{"formula": "Au₄In₃Sn", "sg": "Pmm2, #25", "case": "-1.2% uniaxial strain along [001]", "xc": "PBE+D3", "density of states within about 0.2 eV of the Fermi energy [states/eV per atom]": 0.322}
{"formula": "NSr₂", "sg": "R-3m, #166", "xc": "revPBE", "density of states within about 0.2 eV of the Fermi energy [states/eV per atom]": 0.318, "Fermi-surface average of vF [10⁵ m/s]": 4.719}
{"formula": "BiLuO₆Ti₂", "sg": "P4/mmm, #123", "case": "at 4 GPa", "xc": "DFT-r2SCAN", "density of states within about 0.2 eV of the Fermi energy [states/eV per atom]": 0.602}
{"formula": "rock-salt NZr", "expt.": "shear modulus = 153 GPa (rock salt, average shear modulus), Young's modulus = 510 GPa (fcc), C11 = 471 GPa (295 K, neutron scattering), C12 = 88 GPa (rock salt)", "xc": "LAK", "density of states within about 0.2 eV of the Fermi energy [states/eV per atom]": 0.334, "Fermi-surface average of vF [10⁵ m/s]": 10.23, "Voigt–Reuss–Hill shear modulus [GPa]": 152.3, "Hill-averaged Young's modulus [GPa]": 380.0, "C11 [GPa]": 527.4, "C12 [GPa]": 112.6}
{"formula": "C₃HfWZr", "sg": "P3m1, #156", "case": "on the lattice of ZrWTaC3", "xc": "revPBE", "density of states within about 0.2 eV of the Fermi energy [states/eV per atom]": 0.247}
{"formula": "InLi", "sg": "R-3m, #166", "xc": "PBE+D3", "density of states within about 0.2 eV of the Fermi energy [states/eV per atom]": 0.449}
{"formula": "Al₂Pt", "sg": "P4/mmm, #123", "xc": "DFT-PBEsol", "density of states within about 0.2 eV of the Fermi energy [states/eV per atom]": 0.417, "Fermi-surface average of vF [10⁵ m/s]": 7.993}
{"formula": "rock-salt GaAs", "sg": "Fm-3m", "xc": "DFT-PBE", "density of states within about 0.2 eV of the Fermi energy [states/eV per atom]": 0.550, "Fermi-surface average of vF [10⁵ m/s]": 9.529}